First-principles data

Crystal & Symmetry & System & measured & Method & Remark & Result \\
\hline
orthorhombic Fe2Ni5Ga & Fmmm & - & - & r²SCAN & - & charge-current spin polarization P_j (majority spin positive) 61 %; minimum plasma frequency over all directions 4.87 eV; highest Drude plasma frequency along any direction 5.74 eV; resistivity–mean free path product 9.9 10⁻¹⁶ Ω m²; ρ_0λ along the optimal transport axis 8.2 10⁻¹⁶ Ω m²; product of bulk resistivity and mean free path along the least favourable axis 13.0 10⁻¹⁶ Ω m² \\
La2Y2O & P4/mmm & - & - & r²SCAN & - & maximum local magnetic moment 0.17 μ_B; μ_0M_s 0.08 T; magnitude of the spin polarization at the Fermi level 3 % \\
scheelite-type SrMoO4 & I41/a & - & - & a fit to the RPA's screening (on r2SCAN's bands) & - & inverse screening length μ 1.40 Å⁻¹ \\
clinoenstatite-type magnesium metagermanate & - & ion: Cu, by: interstitial, directions: 1 & - & a search for hops corrected in HSE06 (with a learned potential, which alone relaxed some or all structures) & - & lowest barrier to long-range interstitial Cu migration with the HSE06 hybrid functional 1.23 eV \\
orthorhombic TlAgS & Pnma & - & - & r2SCAN+rVV10 & - & bulk modulus B_0 49 GPa \\
AgHg2GaS4 & I-42m & temperature: 300 & - & Boltzmann equation in PET-MAD, on a structure that the potential relaxed and DFT didn't & - & MLIP-predicted mean relative line width of the phonon modes at 300 K from the Peierls-Boltzmann equation 9.43 % \\
CaTaO2N & Pmc21 & - & - & TASK & - & calculated energy difference ΔE_g between the smallest direct and fundamental band gaps in TASK 0.04 eV \\
hexagonal LiLaAs & P-6m2 & - & - & r2SCAN+rVV10 & - & bulk modulus B_0 64 GPa \\
cubic AgBi5S8 & F-43m & - & - & r2SCAN+rVV10 & - & formation enthalpy -0.35 eV per atom \\
cubic V2TcOs & Fm-3m & - & - & r²SCAN & - & elastic shear modulus 144 GPa; Young's modulus (Y) 370 GPa \\
B11 ZrAg & P4/nmm & - & - & r²SCAN & - & net spin moment 0.00 μ_B/atom \\
monoclinic Pb7Sn8NbTe16 & Cm & (110) slab & - & r²SCAN & - & surface energy σ 0.32 J m⁻² \\
triclinic BaLa17Sc6O36 & P1 & - & - & r²SCAN & - & formation enthalpy -3.64 eV per atom \\
orthorhombic PrMgRh & Pnma & - & volume 21.75 Å³/atom (diffraction) & r²SCAN & - & volume per atom 22.1 A^3/atom \\
orthorhombic NdNiAl4 & Cmcm & - & - & r²SCAN & 4f moments left out & net spin moment 0.00 μ_B/atom \\
trigonal Co2Ga2Ge & P-3m1 & (01-12) slab, without spin polarization & - & r2SCAN+rVV10 & - & electron work function 4.85 eV \\
tetragonal YZrRu2 & P4/mmm & (212) slab & - & r2SCAN+rVV10 & - & surface energy σ 2.38 J m⁻² \\
rhombohedral Bi2GeTe4 & R-3m & (0001) slab & - & r2SCAN+D4 & - & VBM depth below vacuum 5.37 eV \\
orthorhombic Y2Se3 (yttrium(III) selenide) & Fddd & - & - & HSE06 & - & formation enthalpy -2.15 eV per atom \\
trigonal LaHf2N3 & P-3m1 & (0001) slab & - & r²SCAN & - & surface energy σ 1.69 J m⁻² \\
monoclinic Ti47AuIn16 & Cm & - & - & r²SCAN & - & formation enthalpy -0.20 eV per atom \\
cubic Zr32C31H & Pm-3m & without spin polarization & - & r²SCAN & - & calculated density 6.53 g/cm³; cohesive energy (E_coh) 7.57 eV per atom; DOS at the Fermi level 0.132 per eV per atom \\
garnet-type La3Lu2Ga3O12 & - & - & - & HSE06 & - & calculated direct band gap 4.76 eV; calculated E_gap with SO coupling 4.72 eV \\
rhombohedral ScInO3 & R-3 & - & - & r2SCANh & - & volume per atom 12.1 A^3/atom \\